In experiments on CuFeS2 (I-42d), the volume is 18.22 Å³/atom (diffraction). Calculations on CuFeS2 (P41212) with r²SCAN yield a volume of 18.6 Å³ per atom.
With HSEsol, we obtain for orthorhombic RbK2AlP2 (Ibam, #72) a calculated Eg^dir of 1.34 eV, a mass per unit volume of 2.37 g/cm³ and a formation energy ΔEcp relative to the most competing phases of 22 meV atom⁻¹.
With r²SCAN, we obtain for tetragonal BaPbTi2O6 (P4mm, #99) a ΔHf of -2.96 eV/atom.
Calculations on orthorhombic Fe2CoSn3 (Cmmm, #65) with r²SCAN yield a max. atomic moment of 2.69 Bohr magnetons, a μ0M of 0.71 T, an abs((N_↑ − N_↓)/(N_↑ + N_↓)) at EF of 29 % and an energy gain of the FM state over the most stable alternative spin configuration of 8 meV per magnetic atom.